Task: estimate the r²SCAN result for a two-dimensional crystal of VMoS4 (Pmma) (1 layer thick).
Answer: DOS within ~0.2 eV of E_F 0.486 states/eV per atom

Task: estimate the GGA-PBE result for a (100)-oriented surface of IrLaGe3 (I4mm) (6.7 Å slab).
Answer: DOS within ~0.2 eV of E_F 0.398 states/eV per atom

Q: What does optB88-vdW give for a (010)-oriented surface of NbTaAsP (Imm2) (5.1 Å slab)?
A: The DOS within ~0.2 eV of E_F is 0.961 states/eV per atom.

Q: What does GGA-PBE give for a (001) thin film of SnAuCu (~13 Å slab cut parallel to {001} of the tetragonal parent structure, with In occupying the outermost Sn sites) (remark: doubtful)?
A: The DOS within ~0.2 eV of E_F is 0.401 states/eV per atom.

Task: estimate the GGA-PBE result for the (110) surface of ZrS (P4/nmm) (10.2 Å film).
Answer: DOS within ~0.2 eV of E_F 0.610 states/eV per atom

Task: estimate the GGA-PBEsol result for IrCo2Ag (Pmmm).
Answer: DOS within ~0.2 eV of E_F 1.345 states/eV per atom, mean carrier speed at the Fermi energy 2.418 10⁵ m/s, spin polarisation near the Fermi level -43.63 %, largest atomic spin magnetic moment 1.621 μB, G_VRH 95.38 GPa and E_Hill 243.6 GPa

Task: estimate the WC result for Re2B (I4/mcm).
Answer: DOS within ~0.2 eV of E_F 0.424 states/eV per atom

Task: estimate the GGA-PBEsol result for a (010)-oriented surface of ordered PtGe0.5Si0.5 (P21/m) (7.3 Å slab).
Answer: DOS within ~0.2 eV of E_F 0.376 states/eV per atom

Task: estimate the GGA-PBEsol result for a (100)-oriented surface of D022 Pt3V (3.8 Å slab).
Answer: DOS within ~0.2 eV of E_F 1.217 states/eV per atom, spin polarisation near the Fermi level 24.60 % and largest atomic spin magnetic moment 0.685 μB

Q: What does GGA-PBE give for a (10-10)-oriented surface of TiAgGe (P-62m) (17.5 Å slab)?
A: The DOS within ~0.2 eV of E_F is 0.863 states/eV per atom, the spin polarisation near the Fermi level is -3.54 % and the largest atomic spin magnetic moment is 0.589 μB.

Task: estimate the optB88-vdW result for a (001) film of AuSn4 (about 10 Å thick, with Sb for the outermost Sn) (remark: doubtful).
Answer: DOS within ~0.2 eV of E_F 0.339 states/eV per atom

Measurements on Ni0.5Pt0.5 (alloy, Fm-3m) find an ordered moment of 0.28 μB (for Ni, magnetic diffuse neutron scattering).
Task: estimate the GGA-PBEsol result for PtNi (R-3m).
Answer: DOS within ~0.2 eV of E_F 1.473 states/eV per atom, mean carrier speed at the Fermi energy 3.345 10⁵ m/s, spin polarisation near the Fermi level -63.97 % and largest atomic spin magnetic moment 0.775 μB

Q: What does r2SCAN+rVV10 give for a (110)-oriented surface of bcc tantalum metal (7.0 Å slab)?
A: The DOS within ~0.2 eV of E_F is 1.265 states/eV per atom.

Q: What does GGA-PBEsol give for a (001)-oriented surface of C49 zirconium disilicide (3.7 Å slab) (remark: doubtful)?
A: The DOS within ~0.2 eV of E_F is 0.588 states/eV per atom.

Task: estimate the r²SCAN result for a (110) thin film of AlCr2 (around 8 Å in thickness) (remark: doubtful).
Answer: DOS within ~0.2 eV of E_F 0.581 states/eV per atom

Task: estimate the r2SCAN+rVV10 result for MoNbSe4 (Cm).
Answer: DOS within ~0.2 eV of E_F 0.515 states/eV per atom